{"formula": "orthorhombic ZnMg2SeS2", "sg": "Cmc2_1, no. 36", "xc": "hybrid DFT (HSE06)", "computed band gap [eV]": 3.81}
{"formula": "orthorhombic sodium monouranate", "sg": "Pccn, no. 56", "xc": "hybrid DFT (HSE06)", "computed band gap [eV]": 3.98}
{"formula": "Fe3Pd13", "sg": "P4/mmm", "xc": "DFT (r2SCAN)", "computed band gap [eV]": 0.00}
{"formula": "monoclinic Al3NaSi3O11", "sg": "Cc, no. 9", "xc": "hybrid DFT (HSE06)", "computed band gap [eV]": 5.47}
{"formula": "zinc blende gallium arsenide", "sg": "F-43m, no. 216", "xc": "hybrid DFT (HSE06)", "computed band gap [eV]": 1.45, "experiment": "band gap 1.43 eV (zincblende)"}
{"formula": "tetragonal GaInCu2S4", "sg": "I-42m, no. 121", "xc": "hybrid DFT (HSE06)", "computed band gap [eV]": 1.47}
{"formula": "orthorhombic lithium metagermanate", "sg": "Cmc2_1, no. 36", "xc": "DFT (r2SCAN)", "computed band gap [eV]": 4.48, "experiment": "optical gap 6.0 eV"}
{"formula": "triclinic La3PN5", "sg": "P-1, no. 2", "xc": "r2SCAN+rVV10", "computed band gap [eV]": 0.87}
{"formula": "triclinic Ni3CuO6", "sg": "P-1, no. 2", "xc": "DFT (r2SCAN)", "computed band gap [eV]": 0.00}
{"formula": "triclinic Ga2Pd13", "sg": "P-1, no. 2", "xc": "hybrid DFT (HSE06)", "computed band gap [eV]": 0.00}
{"formula": "K2PtTe2", "sg": "Immm", "xc": "HSE06+D3", "computed band gap [eV]": 1.44}
{"formula": "Na2CdCl4", "sg": "Pbam", "xc": "hybrid DFT (HSE06)", "computed band gap [eV]": 5.15}
{"formula": "hexagonal Sc3GeN2", "sg": "P6_3/mmc, no. 194", "xc": "hybrid DFT (HSE06)", "computed band gap [eV]": 0.00}
{"formula": "cubic V4SiSe4S4", "sg": "F-43m, no. 216", "xc": "hybrid DFT (HSE06)", "computed band gap [eV]": 1.42}
{"formula": "triclinic Ag4TeSe2", "sg": "P1, no. 1", "xc": "GW (G₀W₀@r2SCAN)", "computed band gap [eV]": 0.87}
{"formula": "K2Sn2O3", "sg": "I213", "xc": "GW (G₀W₀@HSE06)", "computed band gap [eV]": 2.68}
{"formula": "triclinic VSnO4", "sg": "P-1, no. 2", "xc": "r2SCAN+U", "computed band gap [eV]": 0.97}
{"formula": "Li2SrSiSe4", "sg": "I-42m", "xc": "hybrid DFT (HSE06)", "computed band gap [eV]": 2.81}
{"formula": "tetragonal BaNa2SiS4", "sg": "I-42m, no. 121", "xc": "hybrid DFT (HSE06)", "computed band gap [eV]": 3.97}
{"formula": "tetragonal In5Mg7", "sg": "P4/mmm, no. 123", "xc": "DFT (r2SCAN)", "computed band gap [eV]": 0.00}
{"formula": "rhombohedral calcium nitride bromide", "sg": "R-3m, no. 166", "xc": "hybrid DFT (HSE06)", "computed band gap [eV]": 3.55}
{"formula": "monoclinic KC6O3NH4", "sg": "P2_1/c, no. 14", "xc": "evGW0", "computed band gap [eV]": 4.33}
{"formula": "full-Heusler SnTiCo2", "xc": "DFT (r2SCAN)", "computed band gap [eV]": 0.00}
{"formula": "SrCa2Sb2", "sg": "P-3m1", "xc": "hybrid DFT (HSE06)", "computed band gap [eV]": 1.77}
{"formula": "rhombohedral Co2Mn5", "sg": "R-3m, no. 166", "xc": "DFT (r2SCAN)", "computed band gap [eV]": 0.00}
{"formula": "orthorhombic strontium magnesium fluoride", "sg": "Cmc2_1, no. 36", "xc": "hybrid DFT (HSE06)", "computed band gap [eV]": 9.12}
{"formula": "monoclinic VSbO5", "sg": "C2/c, no. 15", "xc": "hybrid DFT (HSE06)", "computed band gap [eV]": 3.63}
{"formula": "tetragonal InCuSiS4", "sg": "I-4, no. 82", "xc": "DFT (r2SCAN)", "computed band gap [eV]": 1.85}
{"formula": "MgGaAlSe4", "sg": "I-4", "xc": "hybrid DFT (HSE06)", "computed band gap [eV]": 3.27}
{"formula": "orthorhombic perovskite sodium uranate(V)", "xc": "hybrid DFT (HSE06)", "computed band gap [eV]": 3.77}
{"formula": "BaMnSnS4", "sg": "Fdd2", "xc": "hybrid DFT (HSE06)", "computed band gap [eV]": 3.17, "experiment": "band gap 1.9 eV (orthorhombic)"}
{"formula": "monoclinic scandium dioxide", "sg": "C2/m, no. 12", "xc": "r2SCAN+rVV10", "computed band gap [eV]": 3.96}